{"formula": "calcite-type CCoO3", "xc": "PBE+U", "cell volume per atom [A^3/atom]": 9.6, "observed": "volume 9.39 Å³/atom (diffraction)"}
{"formula": "Li2O", "sg": "Pn-3m, No. 224", "xc": "WC", "cell volume per atom [A^3/atom]": 12.3, "observed": "Li2O (Fm-3m): volume 8.23 Å³/atom (diffraction)"}
{"formula": "Cu2ClBr", "sg": "Amm2", "xc": "GFN1-xTB (tight binding)", "remark": "doubtful: it relaxed to a cell whose proportions differ from the given one's by over 8%", "cell volume per atom [A^3/atom]": 18.9}
{"formula": "Si4TaTi", "sg": "Amm2, No. 38", "case": "-0.75% biaxial strain parallel to (001)", "xc": "DFT (LDA)", "cell volume per atom [A^3/atom]": 13.9}